Simulation summary

Within r²SCAN+rVV10, Y4Bi3 in I-43d is found to have a shear modulus of elasticity of 31 GPa and a Young's modulus E of 80 GPa. Within r²SCAN, CdGe2O5 in No. 2 is found to have an ion-clamped dielectric constant (r²SCAN) of 3.88. Within r²SCAN, Mn2Co3Si in No. 164 is found to have a volumetric mass density of 7.87 g/cm³, an energy above the convex hull of competing phases of 24 meV/atom, a cohesive energy Ec of 4.58 eV per atom and a N(EF) of 0.24 per eV per atom. The (011) surface of GaPSe2S2 in No. 16 was studied in r²SCAN+rVV10 (remark: may be polar), where its γ_surf equals 0.4 J/m^2. Tl2MnSnTe4 in No. 121 was studied in PBEsol+U, on the structure from r²SCAN, where its ε∞ equals 12.96. The (21-30) surface of K2PtC2 in P-3m1 was studied in r²SCAN, where its γ_surf equals 0.4 J/m^2. Within strained cells' stresses (r²SCAN+rVV10), thorium(IV) selenide in No. 62 is found to have a longitudinal modulus M passed to AMSET of 131 GPa. Within at 0 K, the Pockels tensor, SnV4O12 in No. 15 is found to have a largest clamped electro-optic coefficient of 0.00 pm/V, a maximum clamped electro-optic figure of merit n³r of 0.0 pm/V and a max. n³r^S/ε (ε parallel to the field) of 0.00 pm/V. SrNiO2 in No. 63 was studied in r²SCAN+U, where its volume per atom equals 14 Å³/atom. Experimentally, SrNiO2 (Cmcm) has a volume of 14.34 Å³/atom (diffraction). β-magnesium molybdate in No. 12 (gap: G0W0, wavelength: 589, thickness: 500) was studied in r²SCAN with independent particles and G0W0's gap, at 589 nm, where its refractive index n at 589 nm (below the direct band gap) equals 1.85 and its birefringence at 589 nm (if below the direct band gap) equals 0.028. The (001) surface of AgCd2InS4 in No. 8 was studied in r²SCAN+rVV10, where its γ_surf equals 0.5 J/m^2. CuHg2AlS4 in No. 121 was studied in a fit to the RPA's screening (on r²SCAN's bands), where its reciprocal screening length equals 1.25 Å⁻¹. Within r²SCAN, Ca2Sc2Sn2O in No. 139 is found to have a magnetic moment of 0.0 μ_B/atom. Within r²SCAN+rVV10, NdPdBr in No. 164 is found to have a heat of formation of -1.4 eV per atom. Li7W5O16 in No. 8 was studied in r²SCAN+U+rVV10, where its volumetric mass density equals 6.89 g/cm³ and its energy above the convex hull of competing phases equals 98 meV/atom. Within r²SCAN, LaNi4Rh in No. 65 is found to have a shear modulus of elasticity of 64 GPa and a Young's modulus E of 167 GPa. NaAs in P212121 was studied in derived from AMSET without the carriers' screening of phonons (r²SCAN's bands fitted to HSE06's, with spin-orbit coupling), and from the phonons' Boltzmann equation (r²SCAN), where its figure of merit zT at 600 K and optimal hole doping, with κl scaled from its 300 K value equals 0.372. CdIn2GeN4 in No. 121 was studied in derived from AMSET without the carriers' screening of phonons (r²SCAN's bands fitted to HSE06's, with spin-orbit coupling), and from the phonons' Boltzmann equation (r²SCAN+rVV10), where its figure of merit zT at 600 K and optimal hole doping, with κl scaled from its 300 K value equals 0.067. Within r²SCAN with independent particles and HSE06's gap, where absorption reaches 1 per μm, NaLuGeO4 in Pnma (gap: HSE06, wavelength: 589, thickness: 500) (remark: by direct transitions alone, 0.16 eV above the indirect gap) is found to have a photon energy at which the absorption coefficient reaches 1 μm⁻¹ of 5.79 eV. yttrium oxide sulfide in No. 164 (temperature: 300) was studied in Boltzmann equation in PET-MAD, on a structure that the potential relaxed and DFT didn't, where its fractional contribution of the wave-like channel to κph at T = 300 K from the BTE using a machine-learning potential (MLP) equals 1.00 %, its four-phonon scattering fraction for heat-carrying phonons at 300 K (BTE, MLIP) equals 4.0 %, its cutoff MFP giving half of the total lattice thermal conductivity at 300 K by the BTE with a machine-learned force field equals 43.0 nm, its MLIP lattice thermal conductivity in the a direction at 300 K from the phonon BTE equals 15.44 W m-1 K-1, its κ_lat along the b axis at 300 K from the phonon Boltzmann equation with a machine-learned potential equals 15.44 W m-1 K-1 and its lattice contribution to the c-axis thermal conductivity at 300 K from Boltzmann transport theory with a machine learning potential (MLP) equals 10.94 W m-1 K-1. CrPO4 in Imma was studied in r²SCAN+U, where its site magnetic moment (max.) equals 2.44 μB, its volume magnetization μ0M equals 0.00 T and its ferromagnetic stabilization energy relative to the lowest competing magnetic order equals -7 meV per magnetic atom. Measurements on CrPO4 (β, CrVO4 type, Cmcm) find an ordered moment of 2.5 μB (for Cr, neutron diffraction). Ag2CuCoO4 in No. 10 (temperature: 300, mass of: Cu, mass: 197.0) was studied in Boltzmann equation in the hybrid HSE06, with Cu's mass set to 197 (remark: without scattering by spins, k-mesh untested), where its average lattice thermal conductivity at 300 K from the Boltzmann transport equation (HSE06, mass of one element changed) equals 31.45 W m-1 K-1, its κL along the highest-κL direction with one element's mass modified (BTE, HSE06, 300 K) equals 37.95 W m-1 K-1, its lattice thermal conductivity along the least conductive direction at 300 K (BTE, HSE06, atomic mass of one element changed) equals 23.37 W m-1 K-1, its lattice thermal conductivity anisotropy ratio κ_max/κ_min at 300 K (BTE, HSE06, one element's mass changed) equals 1.62, its average isotopically pure lattice thermal conductivity at 300 K (BTE, HSE06, atomic mass of one element changed) equals 32.56 W m-1 K-1 and its a-axis phonon thermal conductivity κph at T = 300 K from HSE06 Boltzmann transport with one element's mass artificially changed equals 23.38 W m-1 K-1. Within r²SCAN, the (100) surface of γ-titanium monoaluminide is found to have a vacuum work function of 4.4 eV. Within Boltzmann equation in r²SCAN, with Sr's mass set to 20, SrAl4O7 in C2/c (temperature: 300, mass of: Sr, mass: 20.0) is found to have a Tr(κph)/3 at T = 300 K from the phonon Boltzmann equation at the r2SCAN level, with one atomic species assigned a different mass of 11.66 W m-1 K-1, a largest eigenvalue of κ_lat (r2SCAN, phonon BTE, T = 300 K, one element's mass altered) of 15.29 W m-1 K-1, a minimum over directions of the lattice thermal conductivity κl at 300 K from r2SCAN Boltzmann transport with mass substitution on one element of 9.72 W m-1 K-1, a lattice thermal conductivity anisotropy κ_max/κ_min at 300 K with one element's mass changed (BTE, r2SCAN) of 1.57, a κ_lat (avg., isotopically pure, 300 K, r2SCAN-BTE, mass of one element modified) of 11.68 W m-1 K-1 and a mean relative phonon linewidth at 300 K (BTE, r2SCAN, one element's mass changed) of 1.00 %. chalcopyrite magnesium silicon diphosphide in No. 122 was studied in r²SCAN+rVV10, where its heat of formation equals -0.5 eV per atom. Within r²SCAN, ScHfSbO6 in No. 149 (temperature: 300, grain: 20) is found to have a maximum directional lattice thermal conductivity at 300 K from the Boltzmann transport equation with r2SCAN of 7.45 W m-1 K-1, an isotopically pure average lattice thermal conductivity at 300 K (r2SCAN, BTE) of 7.19 W m-1 K-1, a four-phonon contribution to the total scattering rate of heat-carrying phonons at 300 K (BTE, r2SCAN) of 3.5 %, a MFP below which phonons contribute 50% of κ_lat at 300 K (r²SCAN, BTE) of 37.0 nm, an a-axis lattice thermal conductivity at 300 K (r2SCAN, phonon BTE) of 7.45 W m-1 K-1 and a κL along b at 300 K (r2SCAN, phonon BTE) of 7.45 W m-1 K-1. Tl3TaS4 in I-43m was studied in HSE06, where its theoretical band gap Eg equals 3.3 eV. In experiments on it, the band gap is 2.6 eV. Within r²SCAN, from the Fermi surface, Nb2Co3Ge in No. 194 is found to have an average plasma frequency of 3.07 eV. Within perturbation theory (r²SCAN), Ag2InAlSe2S2 in No. 5 is found to have an electronic dielectric constant supplied to AMSET of 6.4. stannite Cu2ZnSiTe4 was studied in r²SCAN's bands fitted to HSE06's (with spin-orbit coupling), where its input bandgap (HSE06+SOC) equals 0.84 eV. CaCu2SiSe4 in No. 121 was studied in HSE06, where its theoretical minimum direct band gap equals 2.49 eV. Within r²SCAN, Li5Sr3Ag2 in No. 127 is found to have a bulk modulus K of 19 GPa.